{"compound": "4H-gold", "system": "-0.75% uniaxial strain along [0001]", "method": "DFT (PBEsol)", "volume [Å³/atom]": 17.3, "measured": "unstrained Au (Fm-3m): volume 16.96 Å³/atom (diffraction)"}
{"compound": "hexagonal TiReSe₄ (titanium rhenium selenide)", "space_group": "P6̄m2", "method": "rev-vdW-DF2", "volume [Å³/atom]": 21.1}
{"compound": "orthorhombic YNiSn₂O₇ (yttrium nickel tin oxide)", "space_group": "Cmme", "method": "PBE+U", "volume [Å³/atom]": 12.4}
{"compound": "AlB3N2As2", "space_group": "Pmm2", "system": "at 6 GPa", "method": "rev-vdW-DF2", "volume [Å³/atom]": 12.3}
{"compound": "monoclinic Pb5 Se1 Te4", "space_group": "C2/m", "method": "DFT (PBE)", "volume [Å³/atom]": 34.3}
{"compound": "CdFeOS", "space_group": "R3m", "method": "PET-OMat-S (machine-learned potential)", "remark": "doubtful: it relaxed to a cell whose proportions differ from the given one's by over 8%", "volume [Å³/atom]": 15.3}
{"compound": "GaSb2P3", "space_group": "I-4m2", "method": "PET-OMAD-S (machine-learned potential)", "volume [Å³/atom]": 24.6}
{"compound": "tetragonal argentic oxide", "space_group": "P4₂/mmc", "method": "r2SCAN meta-GGA", "volume [Å³/atom]": 14.5, "measured": "AgO (C2/c): volume 13.33 Å³/atom (diffraction)"}
{"compound": "rutile tin(IV) oxide", "space_group": "P4₂/mnm", "system": "+2% biaxial strain in the (001) plane", "method": "rigid-ion Morse (force field)", "volume [Å³/atom]": 12.3, "measured": "unstrained SnO2 (P42/mnm): volume 11.92 Å³/atom (diffraction)"}
{"compound": "tetragonal indium metal", "space_group": "I4/mmm", "method": "r2SCAN meta-GGA", "volume [Å³/atom]": 26.3, "measured": "volume 26.14 Å³/atom (diffraction)"}
{"compound": "orthorhombic Ba₃Mg₂Hf₃As₁₀ (barium magnesium hafnium arsenide)", "space_group": "Amm2", "method": "PET-OMat-S (machine-learned potential)", "volume [Å³/atom]": 25.1}
{"compound": "trigonal YAl₂Si₂ (yttrium aluminum silicide)", "space_group": "P3̄m1", "method": "DFT (PBE)", "volume [Å³/atom]": 20.1, "measured": "volume 20.06 Å³/atom (diffraction)"}
{"compound": "orthorhombic C1 N1 Ta1 W1", "space_group": "Pmm2", "method": "SevenNet-0 (machine-learned potential)", "volume [Å³/atom]": 11.0}
{"compound": "CuAu-ordered Ga₂AsP", "space_group": "P4̄m2", "method": "GFN1-xTB (tight binding)", "volume [Å³/atom]": 23.2}
{"compound": "tetragonal Bi1 Ge1 Sb1 Te4", "space_group": "I4̄m2", "method": "AM05", "volume [Å³/atom]": 31.7}
{"compound": "NbWSe4", "space_group": "C2/m", "system": "+2% biaxial strain in the (100) plane", "method": "PBE+D3(BJ)", "volume [Å³/atom]": 21.1}